Simulation summary

| Compound | Symmetry | Theory | Result | experiment |
|---|---|---|---|---|
| Ca2Lu2S5 | Amm2 | HSE06 | calculated smallest direct band-gap energy Eg,dir 1.42 eV | - |
| zinc fluoride | P3221 | PBE0 | cell volume per atom 19.8 Å³ per atom | ZnF2 (P42/mnm): volume 11.56 Å³/atom (293 K, diffraction) |